{"formula": "Co₃Fe₂Ga", "sg": "P4/mmm", "xc": "DFT (PBEsol)", "calculated E_gap [eV]": 0.00}
{"formula": "GaS", "sg": "Fm3̄m", "xc": "DFT-LDA", "total DOS at the Fermi energy [states/eV per atom]": 0.404, "average v_F [10⁵ m/s]": 9.312, "energy relative to the R3̄m phase [meV atom⁻¹]": 151.1}
{"formula": "WMo3Te8", "sg": "Pmm2", "xc": "DFT-LDA", "remark": "doubtful", "CBM effective mass [m_0]": 0.49}
{"formula": "C₅Hf₂Ta₃", "sg": "C2/m", "case": "-2% [010] uniaxial strain", "xc": "DFT (PBE)", "D(E) averaged from about 0.2 eV below to about 0.2 eV above E_F [states/eV per atom]": 0.271, "σ (uniaxial, tension positive) [GPa]": -13.56}
{"formula": "Ge₂NbSi₂W", "sg": "Cm", "case": "(001) biaxial strain, ε = -1%", "xc": "SevenNet-l3i5 (machine-learned potential)", "volume [Å^3/atom]": 14.7}
{"formula": "O₉Pb₃Ti₂Zr", "sg": "P4mm", "xc": "DFT (PBEsol)", "remark": "doubtful: it relaxed to a cell whose proportions differ from the given one's by over 8%", "CBM effective mass [m_0]": 0.81}
{"formula": "CoInMnNb", "sg": "F4̄3m", "case": "in the NbMnCoAl lattice", "xc": "DFT-LDA", "total DOS at the Fermi energy [states/eV per atom]": 0.178, "average v_F [10⁵ m/s]": 1.791}
{"formula": "O₄TiW", "sg": "Cmmm", "xc": "revPBE", "remark": "without LO-TO splitting", "highest-frequency Γ mode without LO–TO splitting [cm⁻¹]": 642}
{"formula": "MnNbO₄", "sg": "Cmmm", "case": "pressurized to 15 GPa", "xc": "DFT (PBEsol)", "calculated E_gap [eV]": 0.00}
{"formula": "BN", "sg": "Fmm2", "case": "-3% uniaxial strain along [010]", "xc": "GFN1-xTB (tight binding)", "volume [Å^3/atom]": 9.0, "lab value": "unstrained BN (F-43m): volume = 5.91 Å³/atom (diffraction)"}
{"formula": "ordered In₀.₅Ga₀.₅Sb", "sg": "P3m1", "xc": "vdW-DF-cx", "calculated E_gap [eV]": 0.00, "lab value": "In0.5Ga0.5Sb (alloy, F-43m): band gap = 0.43 eV"}
{"formula": "α′-CoFe", "case": "ε = +2.4% along [001], all other strain components zero", "xc": "DFT (PBE)", "net magnetic moment μ [Bohr magnetons per atom]": 2.28, "lab value": "unstrained CoFe (Pm-3m): saturation moment per atom = 2.42 μB (ordered alloy)"}